DFT results

HSE06 run on hcp cobalt (P6₃/mmc) (remark: doubtful: it relaxed to a cell whose proportions differ from the given one's by over 8%) finished: net magnetic moment = 2.10 μB/atom; vs experimental value: saturation moment per atom = 1.72 μB (from saturation magnetisation)
MACE-MPA-0 (machine-learned potential) run on BaCa3Se4 (P63/mmc) finished: formation energy = -2.00 eV/atom
LDA run on Mg₂SSe (P4̄m2), uniaxial strain ∥ [001]: -1.2% finished: volume = 23.6 Å³/atom
r2SCAN+SOC run on V2MoRu (P4/mmm) finished: formation energy = -0.31 eV/atom
HSE06 run on Co₄HfZr (F4̄3m) finished: bulk modulus = 204 GPa
PBEsol run on Al₃PtSi₂Zr₃ (P6̄2m) (remark: doubtful) finished: phonon-limited resistivity at 300 K = 189.5 μΩ cm
TASK run on RbNaZn2Sb2 (P-3m1) finished: computed band gap = 1.44 eV
r2SCAN+D3(BJ) run on S₃Se₃SnZr₂ (P3m1) finished: mean electron effective mass = 0.47 m_e
PBEsol run on CaIO₆Tl (P312) (remark: without LO-TO splitting) finished: highest zone-center phonon frequency = 671 cm-1
HSE06 run on magnesium boron nitride (P4/mmm), uniaxial strain ∥ [001]: -1.2% finished: computed smallest direct gap = 1.312 eV
MACE-MPA-0 (machine-learned potential) run on NbFeCoSi (F-43m) finished: lowest optical phonon at the zone centre (negative if imaginary) = 195.6 cm⁻¹
PBEsol run on ZrIrAgIn (F-43m) finished: volume = 17.8 Å³/atom
LDA run on As₂Ba₄BrH (R3̄m) (remark: doubtful) finished: mean electronic relative permittivity = 6.931, long-wavelength refractive index (mean over directions) = 2.633
PBEsol run on SrMg2As2 (I4/mmm) finished: elastic constant C33 = 78.75 GPa, elastic constant C44 = 1.69 GPa, Poisson's ratio (Hill average) = 0.370
HISS run on Li2CdSnSe4 (I-42m) finished: volume = 25.8 Å³/atom; vs experimental value: Li2CdSnSe4 (Pna21): volume = 25.80 Å³/atom (293 K, diffraction)
r²SCAN run on YSF (Pnma), on the lattice of LaSF finished: mean distance to the nearest neighbour = 2.483 Å, mean distance from the Y site to its 3 nearest neighbours = 2.394 Å